Simulation summary

| formula | space group | system | method | calculated VBM–CBM gap [eV] | observed |
|---|---|---|---|---|---|
| titanium dioxide | #152 | - | HSEsol | 4.95 | TiO2 (anatase, I41/amd): band gap = 3.2 eV |
| HoAgSe2 | #141 | - | PBEsol | 0.00 | - |
| Li2AgCl3 | #71 | biaxial ε_∥ = +0.8%, (100) plane | PBE | 2.66 | - |
| tin disulfide | - | isolated sheet, +1% in-plane biaxial strain | PBEsol | 1.56 | - |
| NaHg2 | Fd-3m | at 2.5 GPa | optB88-vdW | 0.00 | NaHg2 (hexagonal, P6/mmm) at ambient pressure: band gap = 0 eV (a metal, no gap) |
| Sn3SiGe4 | #215 | - | PBE | 0.00 | - |
| NbZr3Se8 | #25 | constrained to the NbMo3Se8 lattice | r2SCAN+D3(BJ) | 0.00 | - |
| TiV2NbO8 | #65 | biaxial ε_∥ = -1%, (001) plane | PBEsol | 0.00 | - |
| KYZn2Sb2 | Pmm2 | at 3 GPa | PBE | 0.00 | - |
| In3GaS4 | #156 | - | LDA | 0.65 | - |
| beta-zirconium nitride chloride | - | - | rev-vdW-DF2 | 1.75 | band gap = 3.0 eV |
| TaNbN2 | Pmm2 | at 3 GPa | AM05 | 0.00 | - |
| ilmenite-type lithium tantalate | - | - | HSE06@PBE | 6.21 | LiTaO3 (R3c): band gap = 4.8 eV (powder, UV-vis diffuse reflectance) |
| anatase HfO2 | I41/amd | - | r2SCAN | 5.04 | HfO2 (phase not stated): band gap = 5.65 eV (300 K) |
| Ge2C | #74 | - | PBEsol | 0.00 | - |
| Sr2PbZrO6 | #123 | under an applied pressure of 4.5 GPa | revPBE | 1.01 | - |
| Ge3Si3N8 | #6 | biaxial ε_∥ = -2.4%, (100) plane | PBE+D3(BJ) | 3.30 | - |
| Pb3F5I | Cmc21 | at 1.5 GPa | HSE06 | 4.16 | - |
| FeNi2ZnAl2 | #6 | +2% axial strain along [001] at fixed cross-section | PBE | 0.00 | - |
| HfSiC2 | #156 | constrained to the TiSiC2 lattice | PBE | 0.78 | - |
| NaAgB2Se4 | #97 | - | HSE06@PBE | 1.59 | - |
| Ge2SbAlS5 | #156 | under an applied pressure of 1 GPa | HSEsol | 0.53 | - |
| Y3ScCu4 | #229 | biaxial ε_∥ = +0.5%, (111) plane | r2SCAN | 0.00 | - |
| TaInF5 | #71 | - | rev-vdW-DF2 | 0.00 | - |
| InGaTe3 | #194 | - | LAK | 0.00 | - |
| Zn2AsBr | #160 | - | HSEsol | 0.26 | - |
| KLaNBr | #160 | biaxial ε_∥ = +0.8%, (11-20) plane | PBEsol | 1.99 | - |
| Sn2Si3 | #8 | biaxial ε_∥ = +1%, (001) plane | LDA | 0.23 | - |
| CoMn3B2 | #42 | - | optB86b-vdW | 0.00 | - |
| Si2CO6 | #21 | - | PBE0@PBE | 8.76 | - |
| ScAlN2 | #12 | - | RPBE | 0.86 | - |
| In3P2As | #21 | - | HSE06 | 0.86 | - |